{"compound": "RbMgAuS2", "space_group": "Cmme, no. 67", "method": "r2SCAN", "mass density [g cm⁻³]": 4.77, "energy relative to competing phases [meV atom⁻¹]": 12, "crystal binding energy relative to isolated atoms [eV atom⁻¹]": 3.55}
{"compound": "Ti2SnO6", "space_group": "P-31m", "method": "r2SCAN+rVV10", "mean atomic volume [Å³/atom]": 11}
{"compound": "half-Heusler ScAuSn", "space_group": "F-43m, no. 216", "measured": "volume = 22.04 Å³/atom (diffraction)", "method": "r2SCAN+rVV10", "mean atomic volume [Å³/atom]": 22}
{"compound": "β-Nb2C", "space_group": "P-31m", "method": "r2SCAN", "Wulff shape elongation": 1.03, "flatness of the equilibrium crystal shape": 1, "area fraction of the dominant facet family in the Wulff shape [%]": 40, "weighted surface energy γ̄ (Wulff shape) [J/m^2]": 2.85, "nanoparticle formation energy (size 5 nm) [eV atom⁻¹]": -0.257, "particle sphericity from the Wulff construction": 0.95}
{"compound": "LaPdGa", "space_group": "Pnma, no. 62", "system": "(100) surface plane", "method": "r2SCAN", "γ_surf [J/m^2]": 1.1}
{"compound": "LaPdIn2", "space_group": "Cmcm, no. 63", "system": "(130) surface plane", "method": "LDA", "E_vac − E_F [eV]": 3.8}
{"compound": "Zn2Ga2O5", "space_group": "R3m, no. 160", "system": "point defect Mg_i", "method": "the study of a defect (r2SCAN, against HSE06's band edges)", "mid-gap defect formation energy in the most favourable chemical-potential limit [eV]": 0.47, "interstitial formation energy at mid-gap (elemental reference) [eV]": -2.21}
{"compound": "Mg2NbN3", "space_group": "C2/c, no. 15", "method": "HSE06", "calculated band gap E_g [eV]": 2.0}
{"compound": "Heusler YPd2Pb", "space_group": "Fm-3m", "method": "r2SCAN", "E_f [eV atom⁻¹]": -0.7}
{"compound": "LaMnSi2", "space_group": "Cmcm, no. 63", "method": "r2SCAN", "mass density [g cm⁻³]": 5.29, "energy relative to competing phases [meV atom⁻¹]": -2, "crystal binding energy relative to isolated atoms [eV atom⁻¹]": 4.78, "total density of states (TDOS) at E_F [per eV per atom]": 0.38}
{"compound": "La2Sn5", "space_group": "Cmmm, no. 65", "method": "r2SCAN", "modulus of elasticity in shear [GPa]": 31, "modulus of elasticity [GPa]": 79}
{"compound": "Ni2GaS3", "space_group": "Pnma, no. 62", "system": "neutral point defect V_S", "method": "r2SCAN", "change in net spin moment caused by a single vacancy [μB]": 0.03}
{"compound": "SnVO4", "space_group": "I41md, no. 109", "method": "r2SCAN", "modulus of elasticity in shear [GPa]": 96, "modulus of elasticity [GPa]": 250}
{"compound": "Bi4RhGe5O18", "space_group": "Pm", "method": "r2SCAN", "E_f [eV atom⁻¹]": -1.5}
{"compound": "BaZn2O3", "space_group": "Immm", "method": "r2SCAN", "B_0 [GPa]": 128}
{"compound": "TlLaP2S6", "space_group": "P21/c, no. 14", "method": "an estimate of Ce³⁺'s light (r2SCAN+U ΔSCF and a learned potential's force constants)", "estimated Stokes shift for trivalent cerium [eV]": 0.20, "estimated bandwidth of each component of the Ce³⁺ emission doublet at 300 K [meV]": 176}
{"compound": "HfZr7Mo16O64", "space_group": "C2/m", "method": "rev-vdW-DF2", "calculated band gap E_g [eV]": 3.1}
{"compound": "Bi2Ga4S9", "space_group": "P21/m", "method": "a calculation of effective masses (r2SCAN on HSE06+D3's structure, without spin-orbit coupling)", "electron density-of-states effective mass [mₑ]": 1.05, "hole density-of-states effective mass [mₑ]": 2.91, "avg. m_h* [mₑ]": 1.69, "minimum energy separation to the next conduction band for states near the CBM [eV]": 0.00, "smallest principal value of the conduction-band effective mass tensor [mₑ]": 0.29, "r2SCAN electron effective mass along the heaviest direction [mₑ]": 1.33}
{"compound": "ordered Ge0.5Si0.5O2", "space_group": "Cmmm, no. 65", "system": "(010) surface plane", "method": "r2SCAN", "ionization potential [eV]": 8.0}
{"compound": "Pb2AuI7", "space_group": "P-1, no. 2", "system": "(010) surface plane", "method": "r2SCAN+rVV10", "ionization potential [eV]": 6.7}
{"compound": "Pb4ZrTi3O12", "space_group": "I4mm", "system": "neutral O vacancy", "method": "r2SCAN", "change in net spin moment caused by a single vacancy [μB]": 0.00}
{"compound": "CuC3N7H4", "space_group": "P-1, no. 2", "method": "r2SCAN+rVV10", "B_0 [GPa]": 19}
{"compound": "KBiS2", "space_group": "R-3m", "measured": "optical gap = 1.55 eV (at room temperature, by diffuse reflectance, on a powder)", "method": "G0W0 with spin-orbit coupling", "calculated band gap E_g [eV]": 1.8}
{"compound": "Zr3ON", "space_group": "R3c", "system": "no spin", "method": "r2SCAN", "E_f [eV atom⁻¹]": -1.9}